Computed values

[r2SCAN+rVV10] gallium monosulfide (R3̄m), -1% uniaxial deformation along [0001]: volume per atom = 22 Å3/atom; vs measured: unstrained GaS (P63/mmc): volume 21.57 Å³/atom (diffraction)
[PET-MAD-S 1.6 (machine-learned potential)] ordered Mg₀.₅Zn₀.₅O (P3m1), (1+1) SL: volume per atom = 12 Å3/atom